Calculated properties

Crystal; Space group; Case; experiment; Theory; Remark; Result
NiPt; R-3m; -; Ni0.5Pt0.5 (alloy, Fm-3m): saturation moment per atom = 0.22 μB (average moment per atom); DFT-LDA; -; net magnetic moment μ 0.47 Bohr magnetons per atom
KFeSe2; C2/c; +2% biaxial strain in the (001) plane; -; r²SCAN; -; "lattice parameter a 7.511 Å; b 12.01 Å; c lattice constant 5.643 Å; density ρ 3.611 g/cm³; average nearest-neighbor distance 2.622 Å; d_min(Se–first shell) 2.359 Å"
CuPt; P4/mmm; -; -; r²SCAN; doubtful; density of states within about 0.2 eV of the Fermi energy 0.824 states/eV per atom
Na2FeInF7; Imma; -; -; PBE+U; -; net magnetic moment μ 0.00 Bohr magnetons per atom
Al8As5Sb3; Cm; on the lattice of Ga8As5Sb3; -; HSEsol; -; calculated lowest direct band-gap energy E_dir 1.290 eV
InAl7N8; P3m1; on the lattice of GaAl7N8; -; GGA-PBEsol; -; "average nearest-neighbor distance 1.878 Å; ⟨d⟩ from the In site to its 4 NNs 2.062 Å"
TiC; P63/mmc; -; TiC (Fm-3m): volume = 10.13 Å³/atom (diffraction); rVV10; -; volume 12.3 Å3/atom
NbP; P-6m2; -; -; WC; -; "density of states within about 0.2 eV of the Fermi energy 0.255 states/eV per atom; mean Fermi velocity ⟨vF⟩ 3.189 10⁵ m/s"
CoNi2Mn; P2/m; -; -; SevenNet-l3i5 (machine-learned potential); -; ΔEf 0.02 eV per atom
SnMoSe4; P2/m; -; -; DFT-LDA; -; volume 22.2 Å3/atom
MgZr2N3Br; P4/mmm; on the lattice of MgZr2N3I; -; r²SCAN; -; "density of states within about 0.2 eV of the Fermi energy 0.221 states/eV per atom; isotropic shear modulus μ (Hill approximation) 53.11 GPa; isotropic Young's modulus in the Voigt–Reuss–Hill (VRH) scheme 129.4 GPa; single-crystal elastic constant C11 304.8 GPa; single-crystal elastic constant C12 83.19 GPa; single-crystal elastic constant C13 20.83 GPa"
ScGaN2; P4/mmm; -; -; GGA-PBE; -; volume 10.8 Å3/atom
SbBN2; P3m1; -; -; SevenNet-l3i5 (machine-learned potential); -; ΔEf 0.33 eV per atom
rhombohedral LaGaO3; R-3c; -; -; MACE-MPA-0 (machine-learned potential); -; lowest zone-centre optic mode frequency (negative when imaginary) 24.38 cm⁻¹
CoSbO3; P4mm; -; -; rev-vdW-DF2; -; volume 12.6 Å3/atom
Ga4Sb3Bi; P-4m2; -; -; SevenNet-0+D3(BJ) (machine-learned potential); -; "isotropic shear modulus μ (Hill approximation) 15.10 GPa; isotropic Young's modulus in the Voigt–Reuss–Hill (VRH) scheme 40.90 GPa; single-crystal elastic constant C11 68.32 GPa; single-crystal elastic constant C12 32.57 GPa; single-crystal elastic constant C13 38.98 GPa; single-crystal elastic constant C33 62.60 GPa"
KScN2I2; P4/mbm; -; -; optB88-vdW; -; density of states within about 0.4 eV of the Fermi energy 0.384 states/eV per atom
AlMn; P4/mmm; -; -; GGA-PBEsol; not the ground state; volume 12.4 Å3/atom
K3ClI2; P-3m1; -1.2% biaxial strain in the (11-20) plane; -; GGA-PBEsol; -; "energy difference ΔE with respect to the unstrained lattice 0.858 meV per atom; average in-plane stress (tensile positive) -0.304 GPa"
Cs2PtI6; Fm-3m; +0.8% biaxial strain in the (111) plane; unstrained Cs2PtI6 (Fm-3m): a = 11.37 Å (powder); r²SCAN; -; "lattice parameter a 11.61 Å; density ρ 5.186 g/cm³; average nearest-neighbor distance 3.010 Å; d_min(Cs–first shell) 4.089 Å; largest Cs–ligand distance in the first coordination shell 4.127 Å; strain perpendicular to the (111) plane -0.429 %"
AgCu2Sb; F-43m; at 4 GPa; -; r²SCAN; -; "lattice parameter a 6.350 Å; density ρ 9.255 g/cm³; average nearest-neighbor distance 2.750 Å; d_min(Ag–first shell) 2.750 Å; largest Ag–ligand distance in the first coordination shell 2.750 Å; (V − V0)/V0 -3.611 %"
MgZnSi2N4; Pc; -; -; HSE06@PBE; -; calculated lowest direct band-gap energy E_dir 5.283 eV
HfTiN2; P4/mmm; -; -; GGA-PBE; -; Debye characteristic temperature from elastic data 626.9 K
Ba2AlTaO6; P4/mmm; -; -; PBE0; -; calculated lowest direct band-gap energy E_dir 3.354 eV